(11$\bar{2}$0) Y$_2$CS surface (No. 194), film 3.7 angstroms in thickness; r2SCAN; computed lowest direct band-gap energy E$_{dir}$: 1.321 eV
Cu2ZrS3 (C2/m); HISS; computed lowest direct band-gap energy E$_{dir}$: 1.976 eV; hole effective mass (harmonic mean over directions): 0.780 m₀
(10$\bar{1}$0) Sn$_3$Pb$_3$S$_2$Se$_4$ surface (No. 164), film 7.3 angstroms in thickness; HISS; computed lowest direct band-gap energy E$_{dir}$: 1.353 eV
(11$\bar{2}$0) ordered Hg$_{0.25}$Zn$_{0.75}$Se surface (No. 156), film 8.1 angstroms in thickness; HSE06; computed lowest direct band-gap energy E$_{dir}$: 2.402 eV
(110) ZnLiKTe$_2$ surface (No. 12), film 8.3 angstroms in thickness; N12-SX; computed lowest direct band-gap energy E$_{dir}$: 2.858 eV
Bi2O2Se (C2/c); HISS; computed lowest direct band-gap energy E$_{dir}$: 2.427 eV
(11$\bar{2}$0) SnGe$_4$SSe$_4$ surface (No. 160), film 7.9 angstroms in thickness; r2SCAN; computed lowest direct band-gap energy E$_{dir}$: 1.115 eV
Ba3SiI2 (Fddd), (010) surface, 10.4 Å film; HSE06; computed lowest direct band-gap energy E$_{dir}$: 0.835 eV
(001) anticotunnite Cs$_2$S surface, film 15.4 angstroms in thickness; HSE06; computed lowest direct band-gap energy E$_{dir}$: 2.389 eV
(010) AlInTe$_3$ surface (No. 9), film 12.9 angstroms in thickness; PBEsol+D3(BJ); computed lowest direct band-gap energy E$_{dir}$: 1.084 eV
(100) SnSrLi$_2$Se$_4$ surface (No. 121), film 7.0 angstroms in thickness; HISS+SOC; computed lowest direct band-gap energy E$_{dir}$: 3.470 eV
(100) Sr$_3$AsSb surface (No. 59), film 4.7 angstroms in thickness; HSE06; computed lowest direct band-gap energy E$_{dir}$: 0.504 eV
GaIn$_4$P$_3$As$_2$ (No. 44); r2SCAN; computed lowest direct band-gap energy E$_{dir}$: 0.609 eV
PbCa$_2$Br$_6$ (No. 12), 2D form, 1 monolayer; HSE06+D3; computed lowest direct band-gap energy E$_{dir}$: 4.637 eV
(11$\bar{2}$0) CuAuBa$_2$As$_2$ surface (No. 187), film 11.0 angstroms in thickness; HSE06; computed lowest direct band-gap energy E$_{dir}$: 0.523 eV
(010) Ag$_2$GeSTe$_2$ surface (No. 36), film 3.6 angstroms in thickness; HSE12s; computed lowest direct band-gap energy E$_{dir}$: 2.346 eV
Cs3AuO (P63/mmc); r2SCAN; computed lowest direct band-gap energy E$_{dir}$: 1.659 eV
(010) HfCu$_2$Tl$_2$S$_4$ surface (No. 12), film 7.4 angstroms in thickness; LDA; computed lowest direct band-gap energy E$_{dir}$: 1.516 eV
In2Te3 (R-3c), (0001) surface, 6.7 Å film; r2SCAN+D3(BJ); computed lowest direct band-gap energy E$_{dir}$: 0.531 eV; vs experimental value: bulk In2Te3 (F-43m): smallest direct gap = 1.14 eV (298 K)
Na3BrI2 (Immm), (100) surface, 11.0 Å film; HSEsol; computed lowest direct band-gap energy E$_{dir}$: 4.193 eV
(010) InBi$_3$S$_6$ surface (No. 11), film 6.0 angstroms in thickness; HSEsol; computed lowest direct band-gap energy E$_{dir}$: 1.983 eV
(100) Hg$_2$CdSTe$_2$ surface (No. 44), film 8.9 angstroms in thickness; HISS+SOC; computed lowest direct band-gap energy E$_{dir}$: 1.372 eV
GaInSSe$_2$ (No. 160), 2D form, 2-layer-thick film; HSEsol (remark: doubtful: the run may have ended in a false, metastable or unconverged electronic or spin state); computed lowest direct band-gap energy E$_{dir}$: 0.243 eV
(100) Al$_2$BaS$_4$ surface (No. 97), film 7.7 angstroms in thickness; HSE06; computed lowest direct band-gap energy E$_{dir}$: 4.484 eV; vs experimental value: bulk Al2BaS4 (cubic, Pa-3): band gap = 4.1 eV
(110) BiAgSr surface (No. 216), film 5.0 angstroms in thickness; HSE06; computed lowest direct band-gap energy E$_{dir}$: 0.807 eV
(110) Ta$_2$Se$_3$ surface (No. 11), film 8.9 angstroms in thickness; HSE06; computed lowest direct band-gap energy E$_{dir}$: 0.616 eV
(11$\bar{2}$0) CdMgSeTe surface (No. 160), film 8.8 angstroms in thickness; r2SCAN; computed lowest direct band-gap energy E$_{dir}$: 2.418 eV
Al$_2$GaN$_3$ (No. 157); HSE06; computed lowest direct band-gap energy E$_{dir}$: 4.769 eV; vs experimental value: Al2GaN3 (alloy, P63mc): band gap = 4.87 eV (film, optical transmittance and reflectance)
Mg$_2$SrF$_6$ (No. 162); PBEsol; computed lowest direct band-gap energy E$_{dir}$: 7.116 eV
MoSSe (No. 59); HSE06+D3; computed lowest direct band-gap energy E$_{dir}$: 1.843 eV
Bi$_2$MgO$_4$ (No. 12); HSEsol; computed lowest direct band-gap energy E$_{dir}$: 3.668 eV
(010) Y$_4$N$_2$STe$_2$ surface (No. 12), film 7.9 angstroms in thickness; HSEsol+SOC; computed lowest direct band-gap energy E$_{dir}$: 2.168 eV